First-principles data

Compound	Space group	Case	experiment	Theory	Remark	Result
cubic cesium lead fluoride	Pm-3m, #221	-	-	LDA	-	directionally averaged hole effective mass (harmonic mean) 0.323 mₑ
ordered Hf₀.₅Zr₀.₅GeO₄	I-4, #82	-	-	SevenNet-l3i5+D3(BJ) (machine-learned potential)	-	K0 220 GPa
In₃PAsSb	Imm2, #44	under biaxial strain of +1.5% in the (001) plane, other dimensions fixed	-	PBEsol+D3	-	E_strained − E_unstrained 5.039 meV atom⁻¹; average in-plane stress (tensile positive) 1.766 GPa
Mg3ZnS3Se	Pmm2	-3% biaxial strain in the (001) plane, other dimensions held	-	GLLB-SC	-	calculated E_gap 5.0 eV
HfZr₂NbSi₄	Pmmm, #47	-	-	PET-MAD-S 1.6 (machine-learned potential)	-	lowest zone-centre optic mode frequency (negative when imaginary) -103.6 cm-1
ScPbPBr₂	P-6m2, #187	under 4.5 GPa pressure	-	rVV10	without LO-TO splitting	highest-frequency Γ mode without LO–TO splitting 435 cm-1
CdSnO2	P4mm	-	-	r2SCAN+rVV10	-	average electron effective mass 0.34 mₑ
FeCoO₄	-	2D slab, under an in-plane biaxial strain of +3%	-	GGA-PBEsol	doubtful	minimum distance from O to its nearest neighbors 1.860 Å
HfTiO4	P-421m	+0.5% uniaxial strain along [100]	-	r²SCAN	doubtful	average electron effective mass 3.48 mₑ
LiInO2	P4/nmm	-	-	SevenNet-0+D3(BJ) (machine-learned potential)	-	K0 107 GPa
SnO	Pmn21	-	SnO (P4/nmm): formation enthalpy = -67.7 kcal/mol, or -1.47 eV/atom (291 K)	SevenNet-0 (machine-learned potential)	doubtful: it includes the strain energy of another functional's geometry	E_form -1.2 eV per atom
LaIBr	P-3m1, #164	P-3m1 ordering, 10% unlike pairs	-	PBE+D3(BJ)	doubtful	density of electronic states g(E) within roughly 0.4 eV on either side of the Fermi level 0.876 states/eV per atom
AuBS₂	I-42d, #122	in the AgBS₂ lattice	-	GGA-PBE	-	average nearest-neighbor distance 2.112 Å; avg. NN distance at the Au site (4 neighbors) 2.543 Å
BiSbS₃	-	2D slab	-	GGA-PBEsol	-	ionization potential 6.1 eV
Ti₃VO₈	Cm, #8	-1% (001) biaxial strain	-	GGA-PBE	-	average volume per atom 12 Å3/atom
LaB6	Pm-3m	-	-	GGA-PBEsol	-	density of electronic states g(E) within roughly 0.2 eV on either side of the Fermi level 0.127 states/eV per atom
Ba₃FeHg₁₀	Pmm2, #25	-	-	GGA-PBE	-	maximum local spin moment 2.530 μB
BaGd₂PdO₅	P4/mbm, #127	-	a = 6.608, c = 5.873 Å (diffraction)	PBE+U	-	a 6.667 Å; unit-cell edge length c 5.928 Å
TlGaSeTe	Cm	-	-	LDA	-	E_form -0.2 eV per atom
γ-silicon nitride	Fd-3m, #227	-0.8% (110) biaxial strain	-	GFN1-xTB (tight binding)	-	directionally averaged hole effective mass (harmonic mean) 0.900 mₑ; E_strained − E_unstrained 2.063 meV atom⁻¹; average in-plane stress (tensile positive) -4.639 GPa
BiSbSeTe2	-	sheet, +0.8% uniaxial strain in its plane, at right angles to a shortest lattice vector	-	GGA-PBE	-	E_strained − E_unstrained 0.366 meV atom⁻¹; uniaxial stress (tension positive) 0.462 N/m
vacancy-ordered double perovskite cesium tin(IV) iodide	-	-	-	GGA-PBEsol	without LO-TO splitting	highest-frequency Γ mode without LO–TO splitting 157 cm-1
HfSiN₂O	Cc, #9	-	-	GGA-PBEsol	-	average electron effective mass 0.57 mₑ
AgTaO3	R-3c	-0.75% uniaxial strain along [0001]	-	HSE	-	calculated Eg (direct) 3.322 eV